With GGA-PBE, we obtain for V₂NbTa₂C₅ (Imm2, #44) a mean atomic volume of 10.4 A^3/atom.

As measured, Co (Fm-3m) has a C12 of 160 GPa (298 K) and a C44 of 92 GPa (298 K). As measured, Co (cubic close-packed (fcc), nanocrystalline, Fm-3m) has an ordered moment of 1.8 μB (film, 21.6 nm, for Co, 300 K, SQUID magnetometry). With optB88-vdW, we obtain for beta-Co an elastic tensor component C12 of 178.2 GPa, an elastic tensor component C44 of 142.2 GPa and a max. atomic spin moment m_s of 1.633 μB.

Calculations on Nb₂VN₃ (C2/m, #12) with GGA-PBEsol yield a DOS near E_F (about ±0.4 eV) of 0.512 states/eV per atom.

As measured, unstrained NiAl (Pm-3m) has a volume of 11.96 Å³/atom (diffraction). With EAM (force field), we obtain for B2 NiAl (Pm-3m) (-1.6% biaxial strain in the (110) plane) a mean atomic volume of 11.1 A^3/atom.

Calculations on ordered Ta₁.₆Nb₀.₄Ge (C2/m, #12) with GGA-PBEsol yield an E_f of 0.04 eV per atom.

With r²SCAN+rVV10, we obtain for Pb3ZrTi2O9 (Cmm2) (at 2.5 GPa) a calculated band gap of 2.44 eV.

Calculations on Sn2CGe (P-4m2) with PET-OMat-S (machine-learned potential) yield a bulk modulus K of 66 GPa.

With GGA-PBE, we obtain for WRe (Cmmm) (+1% biaxial strain in the (100) plane) (remark: without LO-TO splitting) a highest-frequency Γ mode without LO–TO splitting of 192 cm⁻¹.

Calculations on L12 Pt₃Zn (Pm3̄m, #221) with GGA-PBEsol yield a DOS near E_F (about ±0.2 eV) of 0.846 states/eV per atom and a Fermi-surface average of v_F of 4.496 10⁵ m/s.

Measurements on CaMnBi2 (P4/nmm) find a = 4.498, c = 11.069 Å (295 K, neutron powder diffraction). Calculations on CaMnBi₂ (P4/nmm, #129) with GGA-PBEsol yield a cell parameter a of 4.447 Å, a cell parameter along the c axis of 10.53 Å, a mass per unit volume of 8.179 g/cc and an average nearest-neighbor distance ⟨d_NN⟩ of 3.003 Å.

Calculations on beta-MoGe2 (I4/mmm) with GGA-PBE yield a DOS near E_F (about ±0.2 eV) of 0.253 states/eV per atom and a Fermi-surface average of v_F of 3.872 10⁵ m/s.

Calculations on MgCdHgS₃ (P3m1, #156) with r²SCAN+rVV10 yield an elastic tensor component C33 of 95.64 GPa, an elastic tensor component C44 of 14.06 GPa, a polycrystalline Poisson's ratio ν (Hill average) of 0.378, a longitudinal wave velocity of the polycrystalline aggregate of 4.123 km s⁻¹, an isotropic aggregate V_S of 1.824 km s⁻¹ and a Debye temperature Θ_D from the average sound velocity of 211.3 K.

With MACE-MPA-0 (machine-learned potential), we obtain for Y₃GeN₃O₂ (Fmm2, #42) a lowest zone-center optical phonon frequency (negative if imaginary) of -67.65 cm⁻¹.

Experiment gives NaTaO3 (orthorhombic, Pnma) at ambient pressure a band gap of 4.1 eV (direct). With GGA-PBE, we obtain for cubic NaTaO₃ (Pm3̄m, #221) (at 8 GPa) a calculated band gap of 2.51 eV.

Calculations on FePI (Pmn21) with GGA-PBEsol yield a calculated direct gap E_g,dir of 0.759 eV.

In the lab, unstrained BP (zinc blende, F-43m) shows a band gap of 1.97 eV (single crystal, 298 K, indirect, electroluminescence). Calculations on wurtzite BP (P6₃mc, #186) (-1.5% uniaxial strain along [11-20]) with HSE yield a calculated band gap of 1.57 eV.

With GGA-PBEsol, we obtain for YScAlN₃ (C2/m, #12) (remark: doubtful: the gap is so narrow that the bands may be inverted) a m_h* (harmonic average over directions) of 0.395 m0.

Calculations on In₂Si₂O₇ (C2/m, #12) (+2% biaxial strain in the (001) plane, other dimensions held) with CHGNet 0.3.0 (machine-learned potential) yield a strain energy of 8.791 meV/atom and an average in-plane stress (σ_xx + σ_yy)/2 (tensile > 0) of 5.378 GPa.

With PET-MAD-S 1.6 (machine-learned potential), we obtain for YPdCd (F4̄3m, #216) (remark: without LO-TO splitting) a highest-frequency Γ mode without LO–TO splitting of 145 cm⁻¹.

Calculations on ScGaO₃ (C2/c, #15) with r²SCAN+rVV10 (remark: doubtful: it includes the strain energy of another functional's geometry) yield an E_f of -2.85 eV per atom.

Calculations on InTe (Fm3̄m, #225) with r²SCAN yield a DOS near E_F (about ±0.2 eV) of 0.473 states/eV per atom and a Fermi-surface average of v_F of 9.558 10⁵ m/s.

With DFT-LDA, we obtain for AuBiCl4 (Cmmm) a m_e* of 0.42 m0.

Calculations on a sheet of SnSSe (-1.2% biaxial strain in its plane) with GGA-PBEsol yield an average nearest-neighbor distance ⟨d_NN⟩ of 2.614 Å, a vertical height h between the lowest and highest atoms of 3.093 Å, a minimum first-shell coordination distance d_min of Sn of 2.583 Å and a longest Sn–neighbour distance in the first coordination sphere of 2.674 Å.

When NaCl (Fm-3m) is measured, the band gap is 8.5 eV (rock-salt, approximate). Calculations on B1 NaCl with HSE06@PBE yield a calculated band gap of 6.51 eV.